Calculated properties

At the LDA level, tetragonal Ca4Sb2S in I4/mmm shows a volume of 28.8 Å³ per atom.

At the PET-OMAD-S (machine-learned potential) level, CaCoGe in Pnma (at 6 GPa) shows a volume of 15.9 Å³ per atom.

According to MACE-MPA-0 (machine-learned potential), orthorhombic Mn2Fe2Pt3 in Imm2 has a volume of 13.8 Å³ per atom.

According to PBEsol, TaNi3AlGa in Pmmm has a volume of 12.4 Å³ per atom.

According to HSE06, orthorhombic Rb2I3BrF2 in Amm2 (Amm2 site ordering, fraction of unlike pairs = 0%) has a volume of 35.4 Å³ per atom.

At the r²SCAN level, tetragonal KIn3P2Te2 in P-4m2 shows a volume of 33.6 Å³ per atom.

According to HSE06, cubic PbIn2O4 in Fd-3m has a volume of 15.2 Å³ per atom.

At the LDA level, VMn2 in I4/mmm shows a volume of 10.8 Å³ per atom.

According to PET-MAD-S 1.6 (machine-learned potential), tetragonal Ba2In5Al3 in P-4m2 (under 0.5 GPa) has a volume of 27.2 Å³ per atom.

At the PET-OMat-S (machine-learned potential) level, cubic Mo2PdNiSi2 in F-43m shows a volume of 15.8 Å³ per atom.

At the LDA level, hexagonal molybdenum diselenide in P-6m2 (under 2 GPa) shows a volume of 19.2 Å³ per atom.

According to HSE06, monoclinic B6As5Sb in Pm has a volume of 14.3 Å³ per atom.

According to PET-MAD-S 1.6 (machine-learned potential), RbKP6 in P4/mcc has a volume of 32.6 Å³ per atom.

At the r²SCAN level, orthorhombic RhSn in Pnma (under biaxial strain of -1.2% in the (100) plane) shows a volume of 18.6 Å³ per atom. In experiments on unstrained RhSn (P213), the volume is 16.90 Å³/atom (diffraction).

According to SevenNet-l3i5 (machine-learned potential), SrCaS2O8 in R-3 has a volume of 13.4 Å³ per atom.

At the r²SCAN level, cubic NbCo2Si in Fm-3m shows a volume of 12.5 Å³ per atom.

According to EAM (force field), trigonal CoNi2Cu2 in P-3m1 has a volume of 11.4 Å³ per atom.

According to rVV10, monoclinic C12H8AuN5O3 in C2 (under biaxial strain of +1.5% in the (001) plane) has a volume of 11.5 Å³ per atom.

At the r²SCAN level, ReNiSn in F-43m shows a volume of 17.2 Å³ per atom.

According to r²SCAN, orthorhombic Ir3CuZn4 in Cmcm has a volume of 13.4 Å³ per atom.

According to HSE06, orthorhombic Ga4AlAs3Sb2 in Imm2 (under 2 GPa) has a volume of 24.4 Å³ per atom.

According to PBEsol, δ-hafnium nitride (ε_[111] = +1.2%, uniaxial) has a volume of 11.5 Å³ per atom. As measured, unstrained HfN (Fm-3m) has a volume of 11.53 Å³/atom (diffraction).

At the MACE-MPA-0+D3(BJ) (machine-learned potential) level, HgGe2O5 in P-1 shows a volume of 12.0 Å³ per atom.

At the PBEsol level, tetragonal Hf3RuRh2 in P4/mmm (under 12 GPa) shows a volume of 15.8 Å³ per atom.